Simulation summary

## A-type Ce2O3
PBE results
lattice constant a: 3.835 Å
lattice constant c: 6.075 Å
experiment: a = 3.888, c = 6.062 Å (hexagonal)

## hcp Ti
PBE0 results
lattice constant a: 2.925 Å
lattice constant c: 4.633 Å
experiment: a = 2.951, c = 4.679 Å

## tetragonal Fe2Ge3 (No. 116)
revTPSS results
lattice constant a: 5.466 Å
lattice constant c: 8.834 Å
experiment: a = 5.585, c = 8.94 Å

## ilmenite FeTiO3 (R-3)
rev-vdW-DF2 results
lattice constant a: 5.055 Å
lattice constant c: 13.959 Å
experiment: a = 5.093, c = 14.055 Å (ilmenite)

## monoclinic BiCsGeS4 (No. 14)
RPBE results
lattice constant a: 6.947 Å
lattice constant b: 7.576 Å
lattice constant c: 20.187 Å
cell angle β: 111.90 degrees

## C15 Co2Ta
PBEsol results
lattice constant a: 6.643 Å
experiment: a = 6.729 Å (β, f.c.c.)

## rock-salt LaTe (Fm-3m)
HSE06+D3 results
lattice constant a: 6.339 Å
experiment: a = 6.436 Å (diffraction)

## hexagonal Laves phase GdRu2
r2SCAN results
lattice constant a: 5.271 Å
lattice constant c: 8.928 Å
experiment: a = 5.276, c = 8.904 Å (MgZn2 type (C14))